formula, space group, case, observed, functional, result
Ba₂ZnWO₆, Fm-3m, -, volume 13.37 Å³/atom (diffraction), BLYP, mean atomic volume 14 Å^3/atom
Cs3RbO4, C2, -, -, GAM, average high-frequency dielectric constant 3.134; long-wavelength refractive index n_∞ averaged over polarisation directions 1.770
Cs₃TlF₄, R3m, +1% biaxial strain in the (0001) plane, -, HSE06, calculated VBM–CBM gap 5.2 eV
Lu₄N₃, I4/mmm, on the lattice of Y4N3, -, PBEsol, mean density of states in a window of roughly ±0.2 eV centred on E_F 0.309 states/eV per atom